First-principles data

r²SCAN run on spinel zirconium(IV) nitride (1 0 0) (remark: may be polar) finished: γ_surf = 2.4 J/m²
r²SCAN run on Zn2Pd6B (No. 225) finished: bulk elastic modulus = 169 GPa
r²SCAN run on Ga4ZnBe3As4Te4 (No. 17) finished: crystal density = 5.23 g cm⁻³, E_hull (compound itself excluded from the hull) = 33 meV/atom, cohesive energy = 3.23 eV per atom
r²SCAN run on Mo3Nb3Hf3C8 (No. 157) finished: crystal density = 9.89 g cm⁻³, E_hull (compound itself excluded from the hull) = 62 meV/atom, cohesive energy = 7.45 eV per atom, electronic DOS g(EF) = 0.37 per eV per atom
r2SCAN+rVV10 run on OsC2O2I2 (No. 9) finished: volume per atom = 22 Å3/atom
r²SCAN run on BiCuO3 (R3c) finished: E_f = -0.9 eV per atom
the study of a defect (r2SCAN+rVV10, along one configuration coordinate) run on Mg2Ga2Te2S3 (P-3m1), Li on Mg's site finished: defect Huang-Rhys factor S = 17.9, width of the acceptor-related luminescence band at room temperature = 0.42 eV
r2SCAN+U run on rock-salt nickel(II) oxide finished: E_f = -1.2 eV per atom [experiment: formation enthalpy -239.7 kJ/mol (298.15 K)]
r²SCAN run on Mn2Y2O7 (1 1 1) (No. 227) (remark: may be polar) finished: γ_surf = 1.4 J/m²
r²SCAN run on SnZnHgCu2Li2SiS8 (1 0 1) (No. 3) finished: γ_surf = 0.6 J/m²
an optimally tuned hybrid with spin-orbit coupling run on Hf2GeSiO8 (No. 119) finished: computed Eg = 7.9 eV
r2SCANh run on Sn7InSr8O24 (No. 2) finished: computed Eg = 0.0 eV
r²SCAN run on AuRuTa2 (No. 225) finished: crystal density = 16.25 g cm⁻³, E_hull (compound itself excluded from the hull) = 375 meV/atom, cohesive energy = 6.32 eV per atom, electronic DOS g(EF) = 0.85 per eV per atom
r²SCAN run on WTa3Sn2MgLiO16 (0 0 1) (No. 113) finished: ionization potential (semilocal DFT) = 6.80 eV, semilocal EA = 3.43 eV
r2SCAN+rVV10 run on InSr11Sb9 (No. 45) finished: volume per atom = 34 Å3/atom [experiment: volume 33.80 Å³/atom (120 K, diffraction)]
r²SCAN run on Sn2Ca2Li2Te5 (No. 164) finished: bulk elastic modulus = 38 GPa
r²SCAN run on GaGeAsO6 (No. 102) finished: crystal density = 6.15 g cm⁻³, E_hull (compound itself excluded from the hull) = 20 meV/atom, cohesive energy = 4.65 eV per atom
r2SCAN+rVV10 run on Ge (P222) finished: crystal density = 5.18 g cm⁻³, cohesive energy = 3.90 eV per atom, electronic DOS g(EF) = 0.037 per eV per atom [experiment: Ge (Fd-3m): cohesive energy 3.85 eV per atom (experimental); Ge (fcc, Fd-3m): density 5.32 g/cm³ (293 K)]
r2SCAN+rVV10 run on CuGaSe2 (P2/m), (001) surface finished: VBM depth below vacuum = 5.1 eV
r²SCAN run on NiDy2Ge6 (No. 64) finished: volume per atom = 19 Å3/atom
r²SCAN run on BeCu7Pt14Lu6 (No. 2) finished: E_f = -0.8 eV per atom
HSE06 run on BaO (barium monoxide) (No. 194) finished: computed minimum vertical gap between the valence and conduction bands = 4.10 eV, computed fundamental gap including spin–orbit effects = 3.82 eV [experiment: BaO (NaCl structure, Fm-3m): band gap 3.98 eV (2 K, direct, at X); BaO (NaCl type, Fm-3m): smallest direct gap 3.98 eV (single crystal, 2 K, direct gap at X point)]
r2SCAN+rVV10 run on Tl13Sb5O2 (No. 2) finished: volume per atom = 29 Å3/atom
r2SCAN+U+rVV10 run on Al2CuSi4O12 (No. 2) finished: bulk elastic modulus = 57 GPa
r²SCAN run on CsGe (No. 218) finished: shear modulus μ = 6 GPa, Young's modulus of elasticity = 15 GPa
r2SCAN+rVV10 run on Ac2TeSe (No. 194) finished: crystal density = 7.98 g cm⁻³, E_hull (compound itself excluded from the hull) = 14 meV/atom, cohesive energy = 5.18 eV per atom, electronic DOS g(EF) = 0.26 per eV per atom
r²SCAN run on Rh2SrP4 (1 1 0) (No. 139) finished: γ_surf = 0.7 J/m²
HSE06 run on RhCu2GeSe4 (No. 121) finished: computed Eg = 0.7 eV
r²SCAN run on V3Mn5Si16 (P222) finished: maximum local moment m_max = 1.56 Bohr magnetons, magnetisation μ0M = 0.00 T, magnitude of the spin polarisation of the Fermi-level density of states = 0.00 %, lowest energy among non-FM spin configurations, referenced to FM = -26 meV per magnetic atom
r²SCAN run on Cd3GeAs2S2 (No. 115) finished: crystal density = 5.10 g cm⁻³, E_hull (compound itself excluded from the hull) = 45 meV/atom, cohesive energy = 2.77 eV per atom, electronic DOS g(EF) = 0.02 per eV per atom
r²SCAN run on Au5MgRa3 (No. 59) finished: volume per atom = 31 Å3/atom
r2SCAN+rVV10 run on LaPr2AlN4 (Ima2) finished: E_f = -1.5 eV per atom